SiTe2 (space group I-43m) by r²SCAN => V/N 87.2 Å³ per atom
ScMgZrNb2Al5 (space group R-3m) by r²SCAN => V/N 17.8 Å³ per atom
Ca3Mn2O5 (space group R-3m) by HSE => V/N 12.5 Å³ per atom
Cu8HgCd15In7BS32 (space group P1) by HSE => V/N 23.1 Å³ per atom
Pd2Ga2Al (space group P-3m1) by r²SCAN => V/N 16.0 Å³ per atom
Lu4Hf2Ta4SiC8 (space group P2/m) by r²SCAN => V/N 14.1 Å³ per atom
Ca3Pb3Bi6Te16 (space group R-3m) by r²SCAN+rVV10 => V/N 34.2 Å³ per atom
CoSi4 (space group I4/mmm) by r²SCAN => V/N 13.9 Å³ per atom
FeOsSi4 (space group P4/mmm), spin-restricted by r²SCAN => V/N 13.5 Å³ per atom
Li15CuNb2O15 (space group C2/m) by r²SCAN => V/N 9.3 Å³ per atom
La3Ta2N6 (space group I4/mmm) by r²SCAN => V/N 15.2 Å³ per atom [expt.: volume 15.38 Å³/atom (293 K, diffraction)]
ordered Ga1.5Al0.5O3 (space group P-1) by r²SCAN => V/N 10.2 Å³ per atom
V3Si (space group P4_2/n) by r²SCAN => V/N 13.3 Å³ per atom [expt.: V3Si (Pm-3n): volume 13.15 Å³/atom (diffraction)]
LaRh2B2 (space group Fddd) by r²SCAN => V/N 15.1 Å³ per atom
Ta7Nb2Te (space group P2_1/c) by r²SCAN => V/N 20.4 Å³ per atom
Fe2OsRh (space group Fm-3m) by r²SCAN => V/N 13.1 Å³ per atom
Co3Ni2Ge3B (space group P6_3/mcm) by r²SCAN => V/N 11.2 Å³ per atom
AcCu3 (space group Pnma) by r²SCAN+rVV10 => V/N 18.4 Å³ per atom
TaNb2O6 (space group P2_1/c) by r²SCAN => V/N 11.7 Å³ per atom
double perovskite Sr2ZnWO6 (space group P2_1/c) by r²SCAN+rVV10 => V/N 12.4 Å³ per atom [expt.: volume 12.52 Å³/atom (diffraction)]
Ag2CdTiO4 (space group P2/c) by HSE => V/N 13.9 Å³ per atom
AgScIn7Al7O24 (space group P3m1) by r²SCANh => V/N 10.9 Å³ per atom
Mn2Pb (space group I4/mmm) by r²SCAN => V/N 20.2 Å³ per atom
Ta4Se2S5 (space group R3) by r²SCAN+rVV10 => V/N 18.7 Å³ per atom